Simulation summary

Task: estimate the PBEsol result for IrCu₂NiAl₄ intermetallic (Pmm2).
Answer: density of states within about 0.2 eV of the Fermi energy 0.311 states/eV per atom

Q: What does PBEsol give for silver zinc tin germanide (Ag₃Zn₃SnGe) (Pm)?
A: The atomic volume is 17.2 Å^3/atom.

Task: estimate the PET-OMat-S (machine-learned potential) result for CeO₂ (cerium dioxide) (I4₁/amd).
Answer: GH 21.87 GPa, polycrystalline Young's modulus (Hill) 61.80 GPa and energy difference ΔE with respect to the fluorite structure 124.8 meV atom⁻¹
Measurements on CeO2 (cubic fluorite, Fm-3m) find a shear modulus of 82.7 GPa (ceramic, ultrasonic shear sound speed and XRD density). Measurements on CeO2 (fluorite, Fm-3m) find a Young's modulus of 249 GPa (polycrystal, 298 K).

Task: estimate the PET-OMAD-S (machine-learned potential) result for PbGe (F-43m).
Answer: longitudinal wave velocity of the polycrystalline aggregate 2.665 km/s, polycrystalline shear wave velocity 1.165 km/s and elastic Debye temperature θD 123.8 K

Q: What does PBE give for PdBi intermetallic (P6₃/mmc)?
A: The density of states within about 0.2 eV of the Fermi energy is 0.501 states/eV per atom, the Drude plasma energy ħω_p averaged over directions is 6.763 eV, the in-plane Drude plasma frequency is 6.974 eV, the intraband plasma energy for polarisation parallel to the c axis is 6.320 eV, the bulk resistivity × MFP, directional mean is 10.41 10⁻¹⁶ Ω m² and the basal-plane ρλ is 9.941 10⁻¹⁶ Ω m².

Q: What does HSE06@PBE give for β-Ca₃Al₂N₄ (-1% axial strain in the [001] direction)?
A: The calculated smallest direct gap is 3.950 eV.

Task: estimate the r2SCAN result for As2 Mg3 P2 Sb2 (Cmm2).
Answer: unit cell dimension a 8.706 Å, unit cell dimension b 8.860 Å, lattice constant c 6.234 Å, crystal density 3.648 g/cc, average nearest-neighbour interatomic distance 2.653 Å and shortest As–neighbor distance in the first coordination shell 2.688 Å

Task: estimate the rev-vdW-DF2 result for Cl3 Si1 (C2/m) (remark: without LO-TO splitting).
Answer: highest Γ-point phonon frequency 597 cm-1

Task: estimate the HSE06@PBE result for Sr2InTaO6 (P4/mmm).
Answer: calculated E_gap 2.52 eV
Experimentally, Sr2InTaO6 (P21/c) has a band gap of 3.84 eV (powder, diffuse reflectance).

Task: estimate the PBE result for Fe2Co3PdNi2 (Pmm2) (+3.6% shear strain between [001] and [010]).
Answer: magnetic moment per atom 1.51 Bohr magnetons per atom

Task: estimate the MACE-MPA-0 (machine-learned potential) result for molybdenum zirconium titanium silicide (MoZr₂TiSi₈) (Amm2) (sheared by +3.6% between the [100] and [001] axes).
Answer: strain energy Es 6.000 meV atom⁻¹ and shear component of the stress tensor 3.468 GPa

Q: What does PBE give for tantalum molybdenum nitride (TaMoN) (R3m)?
A: The density of states within about 0.2 eV of the Fermi energy is 0.619 states/eV per atom, the mean Fermi velocity ⟨vF⟩ is 3.851 10⁵ m/s, the GH is 73.01 GPa, the polycrystalline Young's modulus (Hill) is 201.6 GPa, the C11 is 379.7 GPa and the C12 is 218.6 GPa.

Task: estimate the PBEsol result for Ge1 N2 O1 Si1 (Cm) (+1% axial strain in the [100] direction).
Answer: atomic volume 13.0 Å^3/atom

Task: estimate the MACE-MPA-0 (machine-learned potential) result for As2 Ga4 N1 P1 (R3m).
Answer: formation enthalpy -0.21 eV per atom

Task: estimate the AM05 result for TaAl2 (P6222) (at 4 GPa).
Answer: density of states within about 0.2 eV of the Fermi energy 0.678 states/eV per atom

Q: What does r2SCAN+rVV10 give for niobium titanium vanadium oxide (NbTi₂VO₈) (Cm)?
A: The largest on-site spin moment is 1.725 μ_B.